## Mg2Ni (space group C2/m), at 20 GPa
MACE-MPA-0 (machine-learned potential) results
volume: 15.3 Å³ per atom
expt.: Mg2Ni (P6222) at ambient pressure: volume = 17.25 Å³/atom (diffraction)